DFT results

PW91 run on trigonal RuZrTiN₃ [P3m1, no. 156] finished: near-Fermi-level density of states (DOS, window half-width ≈ 0.2 eV) = 0.386 states/eV per atom
GGA-PBEsol run on orthorhombic Cu₃Sn [Pmmn, no. 59] finished: near-Fermi-level density of states (DOS, window half-width ≈ 0.2 eV) = 0.275 states/eV per atom
GGA-PBE run on TaTe₂ (tantalum ditelluride), freestanding sheet finished: near-Fermi-level density of states (DOS, window half-width ≈ 0.2 eV) = 1.000 states/eV per atom
r2SCAN meta-GGA run on hexagonal Ta₂CO [P6̄m2, no. 187] finished: near-Fermi-level density of states (DOS, window half-width ≈ 0.2 eV) = 0.036 states/eV per atom
GGA-PBEsol run on monoclinic Ti₃IrSi₄ [Pm, no. 6], -2.25% uniaxial strain along [100], other dimensions held finished: near-Fermi-level density of states (DOS, window half-width ≈ 0.2 eV) = 0.602 states/eV per atom
vdW-DF-cx run on L21 ZnCo₂Ge finished: near-Fermi-level density of states (DOS, window half-width ≈ 0.2 eV) = 0.664 states/eV per atom, mean magnitude of the group velocity on the Fermi surface = 2.603 10⁵ m/s, spin polarization near the Fermi level = 11.77 %, largest on-site spin moment = 0.057 μB
GFN1-xTB (tight binding) run on trigonal PbSi₄C₃Ge₂ [P3m1, no. 156] finished: near-Fermi-level density of states (DOS, window half-width ≈ 0.2 eV) = 0.155 states/eV per atom
r2SCAN meta-GGA run on orthorhombic NbRuO₄ [Cmmm, no. 65], +1% biaxial strain in the (010) plane (remark: doubtful: the average over energy may be far from the value at the Fermi level itself, and can even change the other way) finished: near-Fermi-level density of states (DOS, window half-width ≈ 0.2 eV) = 0.586 states/eV per atom
AM05 run on orthorhombic AuPtCd₂Pb₂ [F222, no. 22] (remark: doubtful) finished: near-Fermi-level density of states (DOS, window half-width ≈ 0.2 eV) = 0.467 states/eV per atom
SCAN run on rock-salt SnP [Fm-3m] finished: near-Fermi-level density of states (DOS, window half-width ≈ 0.2 eV) = 0.299 states/eV per atom, mean magnitude of the group velocity on the Fermi surface = 14.69 10⁵ m/s
PW91 run on tetragonal SRO [I4/mcm, no. 140], +0.75% biaxial strain in the (001) plane finished: near-Fermi-level density of states (DOS, window half-width ≈ 0.2 eV) = 0.518 states/eV per atom, spin polarization near the Fermi level = -23.02 %, largest on-site spin moment = 1.062 μB [experiment: SrRuO3 (Pnma): ordered moment = 1.4 μB (for Ru, at a low temperature, by neutron diffraction, on a powder)]
WC run on PtNiGe2 [Pmn21] finished: near-Fermi-level density of states (DOS, window half-width ≈ 0.2 eV) = 0.345 states/eV per atom
rev-vdW-DF2 run on monoclinic ZrPb₃C₄ [Pm, no. 6], at 3 GPa finished: near-Fermi-level density of states (DOS, window half-width ≈ 0.2 eV) = 0.264 states/eV per atom
AM05 run on rhombohedral Nb₄ZrN₅ [R3̄m, no. 166] finished: near-Fermi-level density of states (DOS, window half-width ≈ 0.2 eV) = 0.460 states/eV per atom
PBE+U run on tetragonal Pb₂TiMnO₆ [P4/mmm, no. 123], +2% biaxial strain in the (001) plane finished: near-Fermi-level density of states (DOS, window half-width ≈ 0.2 eV) = 0.289 states/eV per atom, spin polarization near the Fermi level = 53.86 %, largest on-site spin moment = 3.407 μB
AM05 run on orthorhombic WMoN₂ [Imm2, no. 44], +1.6% biaxial strain in the (010) plane finished: near-Fermi-level density of states (DOS, window half-width ≈ 0.2 eV) = 0.425 states/eV per atom
revTPSS run on HfN [Fm-3m], on the lattice of TiN finished: near-Fermi-level density of states (DOS, window half-width ≈ 0.2 eV) = 0.248 states/eV per atom, mean magnitude of the group velocity on the Fermi surface = 12.69 10⁵ m/s
DFT-LDA run on hexagonal MoNb₂CN₂ [P6̄m2, no. 187] finished: near-Fermi-level density of states (DOS, window half-width ≈ 0.2 eV) = 0.306 states/eV per atom
GGA-PBEsol run on tetragonal VRu₅Co₄ [P4/mmm, no. 123] finished: near-Fermi-level density of states (DOS, window half-width ≈ 0.2 eV) = 1.377 states/eV per atom, spin polarization near the Fermi level = -37.85 %, largest on-site spin moment = 1.364 μB
GGA-PBE run on B2 nickel monoaluminide [Pm3̄m, no. 221] finished: near-Fermi-level density of states (DOS, window half-width ≈ 0.2 eV) = 0.421 states/eV per atom, mean magnitude of the group velocity on the Fermi surface = 7.318 10⁵ m/s, Voigt–Reuss–Hill shear modulus = 72.90 GPa, E_Hill = 189.7 GPa, second-order elastic constant C11 = 206.2 GPa, second-order elastic constant C12 = 135.4 GPa [experiment: shear modulus = 71.5 GPa (B2, 298 K), Young's modulus = 195 GPa (single crystal, scanning acoustic microscopy and depth-sensing indentation), C11 = 212 GPa (B2, single crystal, 298 K), C12 = 137 GPa]
GGA-PBEsol run on orthorhombic Ta₃W₂N₅ [Amm2, no. 38], on the lattice of Ta3Nb2N5 finished: near-Fermi-level density of states (DOS, window half-width ≈ 0.2 eV) = 0.366 states/eV per atom
GGA-PBEsol run on hexagonal YZn₅ [P6/mmm, no. 191] finished: near-Fermi-level density of states (DOS, window half-width ≈ 0.2 eV) = 0.315 states/eV per atom
DFT-LDA run on trigonal TaSi₄C₃Ge₂ [P3m1, no. 156] finished: near-Fermi-level density of states (DOS, window half-width ≈ 0.2 eV) = 0.299 states/eV per atom
GGA-PBE run on CoPd [P-6m2] (remark: doubtful) finished: near-Fermi-level density of states (DOS, window half-width ≈ 0.2 eV) = 1.082 states/eV per atom